| Crystal | Symmetry | System | expt. | Theory | Remark | Result |
|---|---|---|---|---|---|---|
| Pt8Al | I4/mmm | - | - | MEAM (force field) | - | elastic stiffness coefficient c44 83.02 GPa; ν (Hill average) 0.386; longitudinal wave velocity of the polycrystalline aggregate 4.362 km/s; polycrystalline transverse sound velocity 1.881 km/s; ΘD (elastic) 257.7 K |
| BaZnIn4 | P21/m | barium-site strontium, 1 out of 4 | - | vdW-DF-cx | - | DOS within ~0.4 eV of EF 0.388 states/eV per atom |
| Zr2PtGe | - | (010) film, ca. 8 Å thick, in the ordered crystal's own setting, outermost Pt sites occupied by Au | - | DFT (PBEsol) | - | DOS within ~0.2 eV of EF 0.885 states/eV per atom |
| VSiO3(0 0 1) surface | C2/c | 7.4 Å thin film | - | MACE-MPA-0 (machine-learned potential) | not the ground state | surface energy per unit area 1.24 J/m² |
| Rh2Pd7 | P-31m | neutral rhodium-on-palladium antisite defect (next to 6 Pd and 6 Rh), 27-atom host supercell, Pd-rich regime | - | PET-OMAD-S (machine-learned potential) | - | formation enthalpy -0.14 eV |
| Hf8Al4CN3 | P-3m1 | - | - | DFT (r2SCAN) | - | DOS within ~0.4 eV of EF 0.319 states/eV per atom |
| TiAu2Cu | P4/mmm | - | - | r2SCAN+D3(BJ) | - | DOS within ~0.4 eV of EF 0.509 states/eV per atom; spin polarisation in the vicinity of the Fermi level 25.86 %; largest on-site spin moment 0.749 Bohr magnetons |
| W2V2S5Se3 | P3m1 | - | - | rev-vdW-DF2 | doubtful: it includes the strain energy of another functional's geometry | ΔHf -0.85 eV atom⁻¹ |
| TiRhAs | P-62m | - | - | DFT (r2SCAN) | - | a-axis length 6.467 Å; c-axis length 3.730 Å; calculated density 8.322 g/cc; mean NN distance 2.513 Å; min. internuclear distance 2.429 Å |
| LaCu2Zn2 | I4/mmm | copper-site manganese, 1 out of 10 | - | DFT (PBEsol) | - | DOS within ~0.4 eV of EF 0.682 states/eV per atom; spin polarisation in the vicinity of the Fermi level -8.11 %; total spin moment ms of the cell 2.217 Bohr magnetons; largest on-site spin moment 2.831 Bohr magnetons |
| hexagonal lithium peroxide | P63/mmc | - | optical gap = 3.0 eV (powder, 295 K, UV/Vis diffuse reflectance) | hybrid DFT (HSE06) | - | calculated maximum gap around the Fermi energy 4.682 eV; calculated electronic gap between occupied and empty levels 4.682 eV |
| 1T-TaS2 | P-3m1 | - | - | HSE12s+SOC | - | DOS within ~0.4 eV of EF 0.401 states/eV per atom |